SnO2 in Pbca, neutral Sn interstitial, 48-atom cell, Sn-rich; DFT-r2SCAN (remark: doubtful: it includes the strain energy of another functional's geometry); formation energy: 5.37 eV
BiIn in P4/nmm, No. 129, (1 0 0)-oriented surface, 7.3 Å thin film; DFT-PBEsol; ⟨dNN⟩: 3.209 Å; distance between the top and bottom atomic planes of the slab: 4.843 Å; minimum nearest-neighbour distance: 3.156 Å
Al4TeSe2S in P3m1, Sb substituting for Se (site 1 of 2), 1 in 8; DFT (LDA) (remark: doubtful: it includes the strain energy of another functional's geometry); substitutional energy: 2.37 eV
GeSb2Te4 in R3m, No. 160, 2D slab, 2-layer; r2SCAN+rVV10 (remark: doubtful); electron affinity (EA): 4.18 eV
NiPtTe2 in R3m, No. 160, neutral missing Te atom (next to 3 Ni), +1.5% biaxial (0001) strain, 28-atom supercell, elemental reference states; MACE-MPA-0 (machine-learned potential) (remark: doubtful: it includes the strain energy of another functional's geometry); formation energy: 1.83 eV
PbI2, Bi incorporated on the Pb sublattice in a sheet, 1/12 substitution; DFT-PBEsol; a-axis length: 4.591 Å; height difference Δz between the highest and lowest atoms: 3.695 Å; average bond length at the dopant site (6 nearest neighbors): 3.153 Å; relative variation of the area per atom: 2.293 %
AlCdCuMn in P4mm, No. 99, (1 1 0)-oriented surface, 6.0 Å thin film; MACE-MPA-0 (machine-learned potential); γ_surf: 1.15 J/m²
TiHf2GeO8 in Cm, No. 8, neutral missing Hf atom (site 1 of 2), supercell size: 36 atoms; SCAN (remark: doubtful: the moment doesn't fit the electron count, so bands are partly filled on this k-mesh); calculated maximum gap around the Fermi energy: 2.545 eV; calculated HOMO-LUMO energy gap ΔEHL: 0.000 eV
AgCuBr2 in P-4m2, No. 115, S incorporated on the Br sublattice, 1/16 substitution; DFT-PBEsol; a-axis length: 4.010 Å; unit cell dimension c: 6.115 Å; average bond length at the dopant site (4 nearest neighbors): 2.259 Å; relative change in mean atomic volume: -1.779 %
ordered GaAs0.8Sb0.2 in Cm, No. 8, (0 1 0)-oriented surface, 4.1 Å thin film; DFT-PBEsol; IP: 5.13 eV
BiNaS2 in R-3m, No. 166, (11-20)-oriented surface, 16.3 Å thin film; HSE06@PBE; calculated smallest valence-to-conduction band gap at the same k-point: 2.281 eV; vs experiment: BiNaS2 (alloy, Fm-3m): band gap 1.4 eV (nanostructure, optical absorption)
Rh3ScB in Pm-3m, No. 221, C incorporated on the B sublattice, doped with 12.5% carbon; DFT-r2SCAN; a-axis length: 4.093 Å; average bond length at the dopant site (6 nearest neighbors): 2.022 Å; relative change in mean atomic volume: -0.212 %
PbFCl-type BaFCl; DFT-PBE; orientationally averaged electronic relative permittivity εr,∞: 2.923; mean long-wavelength refractive index: 1.710; refractive index difference ne − no: -0.012; vs experiment: refractive index 1.64 (tetragonal, single value)
In in P63/mmc, No. 194, (10-10)-oriented surface, 14.5 Å thin film; DFT-PBEsol; ⟨dNN⟩: 3.199 Å; distance between the top and bottom atomic planes of the slab: 12.06 Å; minimum nearest-neighbour distance: 3.183 Å
Sr2CN2Cl2 in C2/m; revPBE+D3(BJ); atomic volume: 21.4 Å^3/atom; vs experiment: volume 20.98 Å³/atom (diffraction)
LaGeSi in I-4m2, No. 119, (1 0 0)-oriented surface, 6.4 Å thin film; DFT-r2SCAN; work function: 3.51 eV
orthorhombic NiGe, (0 1 0)-oriented surface, 3.5 Å thin film; DFT-PBE; γ_surf: 1.18 J/m²
Al4Ni in I4/m, No. 87, (0 0 1)-oriented surface, 3.9 Å thin film; revPBE; work function: 4.11 eV
Al4YN5 in C2/m, No. 12, (1 0 0)-oriented surface, 13.0 Å thin film; DFT-PBEsol; calculated smallest valence-to-conduction band gap at the same k-point: 0.667 eV
GaAlN2 in C222, Pb substituting for Al, under -0.5% of biaxial strain in the (110) plane ({100} on the underlying cubic axes), 1 in 8; DFT-PBE; a-axis length: 4.458 Å; lattice parameter b: 4.632 Å; unit cell dimension c: 4.440 Å; average bond length at the dopant site (4 nearest neighbors): 2.254 Å; relative change in mean atomic volume: 2.866 %
ordered PbSe0.6Te0.4 in C2/m, No. 12, (1 0 0)-oriented surface, 6.5 Å thin film; DFT-HSE06; electron affinity (EA): 4.11 eV
wurtzite CdO, neutral Cd self-interstitial, supercell size: 36 atoms; DFT-PBEsol; max. displacement of host atoms: 0.361 Å
Zr2HfN3 in P-3m1, No. 164, Ta incorporated on the Zr sublattice, 1/8 substitution; DFT-r2SCAN; electronic density of states near the Fermi level (within about 0.4 eV): 0.334 states/eV per atom
Ag4Mg3Li in Im-3m, No. 229, neutral missing Ag atom, 32-atom cell, chemical potentials of the pure elements; SCAN (remark: doubtful: it includes the strain energy of another functional's geometry); formation energy: 0.67 eV
Ta2CS in R-3m, No. 166, (11-20)-oriented surface, 8.1 Å thin film; DFT-r2SCAN; work function: 4.09 eV
SnF2 in P41212, (001) surface, 10.6 Å film; DFT-PBE; IP: 5.58 eV
Nb4Ta2CN2 in C2, No. 5; PET-OMat-S (machine-learned potential); atomic volume: 13.9 Å^3/atom
Ti4Al2CN in P-3m1, (10-10) surface, 13.1 Å film; MACE-MPA-0 (machine-learned potential); γ_surf: 2.55 J/m²
In2NSb in R3m, (11-20) surface, 5.8 Å film; DFT-r2SCAN (remark: doubtful: it includes the strain energy of another functional's geometry); γ_surf: 0.32 J/m²
Ni2Cu in P-3m1, (11-20) surface, 6.3 Å film; DFT-PBE; work function: 4.52 eV
Al2GaAs3 in I-4m2, No. 119, (1 0 0)-oriented surface, 8.0 Å thin film; DFT-PBE; calculated electronic band gap: 1.07 eV
ordered Hg0.5Zn0.5Se0.5Te0.5 in P3m1, No. 156; PET-OMAD-S (machine-learned potential); bulk modulus B: 49 GPa